Comparing methods with experiment: volume

CdC2N2H10Cl4 (P21/c): experiment: 12.13 Å³/atom (298 K, diffraction) | calculated: r²SCAN+D4 12.06 Å³/atom; r²SCAN+rVV10 11.96 Å³/atom
cryolite-type Na3MnF6: experiment: 12.55 Å³/atom (diffraction) | calculated: r²SCAN+U+rVV10 12.15 Å³/atom; r²SCAN+U 12.37 Å³/atom
Ba2LuCu3O6 (P4/mmm): experiment: 14.55 Å³/atom (diffraction) | calculated: r²SCAN+D4 14.4 Å³/atom; PW91 15.07 Å³/atom; PBE 15.08 Å³/atom; r²SCAN+U 14.54 Å³/atom; r2SCAN 14.53 Å³/atom; PBEsol 14.24 Å³/atom; PET-MAD-S 1.6 (machine-learned potential) 14.56 Å³/atom; PET-OMat-S (machine-learned potential) 15.04 Å³/atom
BaAuBi (P63/mmc): experiment: 31.84 Å³/atom (diffraction) | calculated: r²SCAN+rVV10 32.24 Å³/atom; PBEsol 31.62 Å³/atom; HSE06 33.05 Å³/atom; LDA 30.63 Å³/atom; MACE-MPA-0 (machine-learned potential) 33.36 Å³/atom; PBE 33.92 Å³/atom; r2SCAN 33.05 Å³/atom; optB88-vdW 33.06 Å³/atom
LiPdAl2 (Fm-3m): experiment: 13.81 Å³/atom (diffraction) | calculated: LDA 13.49 Å³/atom; PBE 14.22 Å³/atom; r2SCAN 13.93 Å³/atom; PET-OMAD-S (machine-learned potential) 13.82 Å³/atom; r²SCAN+rVV10 13.85 Å³/atom; PBEsol 13.82 Å³/atom; HSE06 13.92 Å³/atom; SCAN 13.7 Å³/atom
NaBaGaSe3 (Pnma): experiment: 28.08 Å³/atom (296 K, diffraction) | calculated: r²SCAN+rVV10 27.91 Å³/atom
rock-salt VC (Fm-3m): experiment: 9.14 Å³/atom (diffraction) | calculated: r2SCAN 8.923 Å³/atom; GFN1-xTB (tight binding) 8.777 Å³/atom; optB88-vdW 9.052 Å³/atom; PBEsol 8.738 Å³/atom; LDA 8.552 Å³/atom; HSE06 8.669 Å³/atom; PBE 8.984 Å³/atom; CHGNet 0.3.0 (machine-learned potential) 9.019 Å³/atom
Cd2B2O5 (P-1): experiment: 11.68 Å³/atom (293 K, diffraction) | calculated: MACE-MPA-0 (machine-learned potential) 12.31 Å³/atom; r²SCAN+rVV10 11.55 Å³/atom; r²SCANh 11.63 Å³/atom; PBEsol 11.73 Å³/atom; PET-OMAD-S (machine-learned potential) 11.7 Å³/atom; r2SCAN 11.71 Å³/atom; HSE06 11.82 Å³/atom; PBE 12.25 Å³/atom